DFT results

r2SCAN meta-GGA predicts that Au₃PSe₄ (Pmn2₁) has a conduction-band effective mass of 0.43 m_0.
HSE06 hybrid DFT predicts that Cs₃H₂Br (P3̄m1) has a calculated E_gap of 3.7 eV.
HSE06 hybrid DFT gives ordered Cd₀.₂₅Mg₀.₇₅Te (Pmm2) a calculated direct band gap of 2.715 eV. As measured, Cd0.25Mg0.75Te (alloy, F-43m) has a band gap of 2.8 eV (film).
MS-B86bl gives YScAu₂Ge₂ (P3m1) (under biaxial strain of +1.6% in the (0001) plane) (remark: doubtful: the average over energy may be far from the value at the Fermi level itself, and can even change the other way) a mean density of states in a window of roughly ±0.2 eV centred on EF of 0.219 states/eV per atom.
mBEEF predicts that sphalerite-type cadmium(II) selenide (uniaxially strained by +1% along [110]) has a calculated direct band gap of 1.185 eV. When unstrained CdSe (zincblende, F-43m) is measured, the band gap is 1.7 eV (300 K).
r2SCAN meta-GGA gives Ga₄AlBN₂As₄ (Cm) a heat of formation of -0.2 eV atom⁻¹.
HSE06 hybrid DFT gives Mg₂ZnO₃ (P4/nmm) (uniaxially strained by +1.5% along [100]) a calculated direct band gap of 4.847 eV.
HSE06 hybrid DFT predicts that HfAg₂ (P4/nmm) (P = 7.5 GPa) has a lowest zone-center optical phonon frequency (negative if imaginary) of 71.47 cm⁻¹.
r2SCAN+SOC gives RbNaHgF₆ (P312) a heat of formation of -1.9 eV atom⁻¹.
HLE17 gives PbWO₅ (Cm) a conduction-band effective mass of 0.55 m_0.
PET-MAD-S 1.6 (machine-learned potential) predicts that CSi₁₁ (P3m1) has a heat of formation of 0.2 eV atom⁻¹.
r2SCAN meta-GGA predicts that Sc₂ZnIn (P4/mmm) (+6.75% [100]/[001] shear strain) has a mean density of states in a window of roughly ±0.2 eV centred on EF of 0.689 states/eV per atom, an average electron speed at the Fermi level of 3.149 10⁵ m/s, an elastic strain energy of 21.42 meV atom⁻¹ and a τ_shear of 4.969 GPa.
r2SCAN-L gives SrMg₂Sn₂ (I4/mmm) (+2.4% strain along [110], no Poisson relaxation) a mean density of states in a window of roughly ±0.2 eV centred on EF of 0.292 states/eV per atom, an elastic strain energy of 2.231 meV atom⁻¹ and an axial stress under uniaxial loading (tensile positive) of 1.430 GPa.
HSEsol+SOC gives ZrVB₄ (P6/mmm) a calculated E_gap of 0.0 eV.
r2SCAN+D4 gives Cs₂CaCl₄ (I4/mmm) an average volume per atom of 35 Å3/atom.
HSE06 hybrid DFT predicts that SrMgAg2Zn2 (P-3m1) has a heat of formation of -0.2 eV atom⁻¹.